First-principles data

NdMnO<sub>4</sub> [P2<sub>1</sub>/c, no. 14] | r²SCAN (remark: 4f moments left out; the magnetic order is undecided) | maximum local magnetic moment: 1.47 Bohr magnetons | saturation magnetic polarisation J<sub>s</sub>: 0.30 T | E(lowest non-FM order) − E(FM): -1 meV per magnetic atom
TlNb12Te16 [Cm] | r²SCAN+rVV10 | magnetic moment per atom: 0.00 μB per atom
Bi4O7 [P-1] | DD-r²SCANH with spin-orbit coupling | theoretical band gap: 2.70 eV [lab value: band gap = 1.82 eV (powder, UV-vis diffuse reflectance)]
Li<sub>2</sub>SrI<sub>4</sub>(110) [Cmmm, no. 65] | r²SCAN+rVV10 (remark: may be polar) | surface energy: 0.45 J/m^2
CuCdAlTe3 [Cm], (51-2) surface | r²SCAN+rVV10 | surface energy: 0.47 J/m^2
Ni<sub>2</sub>Ir(101) [Immm, no. 71] | r²SCAN+rVV10 | WF: 5.31 eV
Rh2AlSi2 [P-3m1], (01-11) surface | the study of adsorption in HSE06+D4 (starting from r²SCAN's structures) | HSE06-D4 E<sub>ad</sub> of H: -0.29 eV | energy of adsorption of CO from the D4-corrected HSE06 hybrid functional: -1.05 eV | E<sub>ads</sub>(H) − E<sub>ads</sub>(CO) (HSE06+D4): 0.76 eV
NbSi [Cmcm, no. 63] | r²SCAN | magnetic moment per atom: 0.00 μB per atom
Sr<sub>24</sub>Hf<sub>5</sub>TiO<sub>36</sub> [P-3, no. 147] | r²SCAN | cell volume per atom: 15.5 A^3/atom
Ca<sub>4</sub>Ir<sub>8</sub>P<sub>7</sub> [P2<sub>1</sub>/m, no. 11] | r²SCAN | incompressibility: 174 GPa
MgZr<sub>2</sub>Ga<sub>2</sub>(001) [P4/mbm, no. 127] | r²SCAN | surface energy: 1.98 J/m^2
Lu<sub>3</sub>Si<sub>4</sub> [Cmcm, no. 63] | r²SCAN+rVV10 | particle elongation (Gibbs–Wulff construction): 1.04 | Wulff shape flatness: 1.051 | area fraction of the dominant facet family in the Wulff shape: 20 % | Wulff-shape surface energy Σγ_hkl A<sub>hkl</sub>/ΣA_hkl: 1.45 J/m^2 | formation energy at a particle size of 5 nm: -0.528 eV per atom | ECS sphericity: 0.95
Y<sub>3</sub>Tl [Pm-3m, no. 221] | r²SCAN | incompressibility: 49 GPa
Ruddlesden–Popper Sr<sub>3</sub>Ti<sub>2</sub>O<sub>7</sub>, rhodium incorporated on the titanium sublattice | the study of a defect (r²SCAN, against HSE06's band edges) | formation energy of the defect with the Fermi level at mid-gap, under growth conditions that favour it: -0.19 eV
Ta<sub>5</sub>Se<sub>2</sub> [I4/mmm, no. 139] | r²SCAN+rVV10 | incompressibility: 89 GPa
BaBe2N2 [I4/mcm], (103) surface | r²SCAN | surface energy: 0.96 J/m^2